DFT results

Tl₂NaKCl₈ (I4̄), [100] axis strained uniaxially by -2% by HSE06 -> theoretical minimum vertical band gap 3.466 eV
Zn₄Cd₄Se₇Te (Pmm2), shear strain of +1.5% between the [001] and [100] directions by N12-SX -> theoretical minimum vertical band gap 1.629 eV
LaSrF₅ (C2/c), at the lattice parameters of SrYF₅ by BLYP -> theoretical minimum vertical band gap 6.872 eV
C₃H₆CrN₂O₆ (P2₁/m), at p = 1 GPa by HSE06 -> theoretical minimum vertical band gap 2.828 eV
Al₄BSb₅ (I4̄m2) by mTASK -> theoretical minimum vertical band gap 0.809 eV
beta-Lu₂Si₂O₇, shear strain of +1.12% between the [001] and [010] directions by DD-RSH-CAM+SOC -> theoretical minimum vertical band gap 8.666 eV; vs experiment: unstrained Lu2Si2O7 (C2/m): optical gap = 7.15 eV (10 K, exciton peak in synchrotron VUV luminescence excitation)
B₄NP₂As (Pm) by HSE06 -> theoretical minimum vertical band gap 1.006 eV
Ga₃Ba₃Si₂SbO₁₄ (P321) by M06-2X -> theoretical minimum vertical band gap 8.655 eV
double perovskite TaAlSr₂O₆ (Fm3̄m) by HLE17 -> theoretical minimum vertical band gap 3.855 eV
Al₄InPSb₄ (I4̄), at p = 1.5 GPa by M05 -> theoretical minimum vertical band gap 2.806 eV
HfBaAs₂O₈ (P3̄m1), at the lattice parameters of BaHfV₂O₈ by HSE06 -> theoretical minimum vertical band gap 5.416 eV
VNbZr₂O₈F₂ (Cm) by HSE06 -> theoretical minimum vertical band gap 4.714 eV